Simulation summary

According to r²SCAN, Ca4Al2Si2O11 in C2 has a volume of 10.8 Å^3/atom.
According to r²SCAN, hexagonal YPdSn in P-62m has a formation energy per atom of -0.98 eV/atom.
According to an optimally tuned hybrid (PBE-based, with a spin-orbit correction), TlBe2F5 in P4132 has a theoretical optimally tuned hybrid-functional separation between the lowest direct gap and the fundamental gap of 0.03 eV.
According to G0W0 with the Bethe-Salpeter equation (from r²SCAN), trigonal CdSb2O6 in P-31m (remark: estimated for the indirect exciton, with the direct one at 4.13 eV) has a theoretical G0W0+BSE optical gap of 3.83 eV. Experiment gives CdSb2O6 (P-31m) a band gap of 3.48 eV (powder, diffuse reflectance).
At the r²SCAN+rVV10 level, orthorhombic Ni2TaTe2 in Pnma shows a discrepancy between the Ni d states below the Fermi level and those of Pd of 0.47 eV.
At the r²SCAN level, tetragonal Sc2Bi in I4/mmm shows a formation energy per atom of -0.63 eV/atom.
According to r²SCAN, rhombohedral Ba2Mg4Cd13 in R3m has a volume of 24.2 Å^3/atom.
According to r²SCAN, cubic Na2MgSn in F-43m has a volume of 24.2 Å^3/atom. In experiments on Na2MgSn (P63/mmc), the volume is 27.85 Å³/atom (293 K, diffraction).
According to r²SCAN, orthorhombic KYMn2O6 in Pmc21 has a formation energy per atom of -2.46 eV/atom.
According to r²SCAN, tetragonal Ba2Cd in I4/mmm has a ρ_calc of 4.52 g/cm3, a cohesive energy of 1.98 eV/atom and a Fermi-level density of states of 1.05 per eV per atom.
According to rev-vdW-DF2, GeNCl in P3m1 has a ρ_calc of 4.08 g/cm3 and an energy relative to competing phases of 212 meV atom⁻¹.
At the r²SCAN+U level, tetragonal K3SrCo4O8 in P-4 shows a ρ_calc of 4.07 g/cm3.
According to HSE06, orthorhombic Ba3ZrO5 in Immm has a theoretical energy gap of 4.02 eV.
At the r²SCAN level, tetragonal WRu3Ga2 in P4/nmm shows a formation energy per atom of -0.32 eV/atom.
According to r²SCAN+U, orthorhombic FeAmO3 in Pnma has a ρ_calc of 9.75 g/cm3 and an energy relative to competing phases of 16 meV atom⁻¹.
According to PBE, monoclinic CsAg3Se2 in C2/m has a ρ_calc of 6.26 g/cm3, an energy relative to competing phases of 42 meV atom⁻¹ and a cohesive energy of 2.70 eV/atom.